Calculated properties

A freestanding sheet of PdSe6I2 (P-1) (1 layer thick) was studied in rVV10 (remark: doubtful: it relaxed to a cell whose proportions differ from the given one's by over 8%), where its valence band maximum below the vacuum level equals 5.61 eV. Within r2SCAN meta-GGA, Ca6S5 (010) (C2/m) (film 11.9 angstroms in thickness) is found to have a valence band maximum below the vacuum level of 3.24 eV. Within r2SCAN+D3(BJ)-ATM, Fr2Tl3I5 (010) (C2/m) (film 7.6 angstroms in thickness) is found to have a valence band maximum below the vacuum level of 4.90 eV. Within DFT (PBEsol), the (11-20) surface of In4AlN3P2 (R3m) (5.5 Å film) is found to have a valence band maximum below the vacuum level of 4.89 eV. MgSc2SnO6 (10-10) (P-3m1) (film 11.6 angstroms in thickness) was studied in r2SCAN meta-GGA, where its valence band maximum below the vacuum level equals 5.33 eV. The (010) surface of Ca2GaGeAs (P21/m) (8.3 Å film) was studied in r2SCAN+D3(BJ), where its valence band maximum below the vacuum level equals 3.80 eV. Within r2SCAN meta-GGA, IrSbP (010) (P2_1/c) (film 6.2 angstroms in thickness) is found to have a valence band maximum below the vacuum level of 5.17 eV. Within DFT-LDA, CsNaPo (100) (P4/nmm) (film 8.0 angstroms in thickness) is found to have a valence band maximum below the vacuum level of 3.69 eV. Within DFT (PBEsol), a sheet of ScBiSb2Se6 (remark: doubtful) is found to have a valence band maximum below the vacuum level of 5.23 eV. anatase hafnium(IV) oxide (110) (film 8.4 angstroms in thickness) was studied in r2SCAN meta-GGA, where its valence band maximum below the vacuum level equals 6.61 eV. Cs2Po5 (001) (C2/m) (film 15.9 angstroms in thickness) was studied in DFT (PBEsol), where its valence band maximum below the vacuum level equals 3.21 eV. Within HSE06 hybrid DFT, the Se_{S}^{0} defect (site 2 of 5) in a sheet of Hf2SnS5Se (supercell of 27 atoms) (remark: doubtful) is found to have a valence band maximum below the vacuum level of 6.89 eV. Within r2SCAN meta-GGA, the (100) surface of CdIn2GeAs4 (I-42m) (9.0 Å film) is found to have a valence band maximum below the vacuum level of 5.14 eV. Within DFT-LDA, a slab cut parallel to the (001) plane of CaTiF6 (calcium fluorotitanate) (t ≈ 8 Å, outermost F atoms replaced with Cl) is found to have a valence band maximum below the vacuum level of 8.34 eV. The (100) surface of Pb2SSe (P4/nmm) (13.0 Å film) was studied in r2SCAN meta-GGA, where its valence band maximum below the vacuum level equals 4.67 eV. The (11-20) surface of KLiTlSb (R3m) (4.7 Å film) was studied in N12, where its valence band maximum below the vacuum level equals 3.36 eV. Within DFT-LDA, the (100) surface of BaZnO2 (Pnma) (14.9 Å film) is found to have a valence band maximum below the vacuum level of 3.42 eV. Within DFT (PBEsol), Sr2ZnPBi (010) (P2_1/m) (film 8.9 angstroms in thickness) is found to have a valence band maximum below the vacuum level of 3.95 eV. The (11-20) surface of RbK5As2 (P3m1) (11.5 Å film) was studied in DFT (PBEsol), where its valence band maximum below the vacuum level equals 2.37 eV. A slab cut parallel to the (001) plane of PbF3 (t ≈ 9 Å, outermost F atoms replaced with Br) was studied in MVS, where its valence band maximum below the vacuum level equals 7.84 eV. The (100) surface of KMnF3 (P21/m) (8.8 Å film) was studied in LDA+U (remark: not the ground state), where its valence band maximum below the vacuum level equals 4.96 eV. Experimentally, CeO2 (Fm-3m) has an ionisation energy of 7.55 eV (film, (111) face, photoelectron spectroscopy). Within TASK, the (111) surface of ceria (CeO2) (Fm-3m) (15.6 Å film) is found to have a valence band maximum below the vacuum level of 6.37 eV. B3NPAs (010) (Cm) (film 5.9 angstroms in thickness) was studied in r2SCAN meta-GGA, where its valence band maximum below the vacuum level equals 5.84 eV. Within r2SCAN meta-GGA, a freestanding sheet of WMoSSe3 (Pm) (2-layer stack) (remark: doubtful) is found to have a valence band maximum below the vacuum level of 5.59 eV.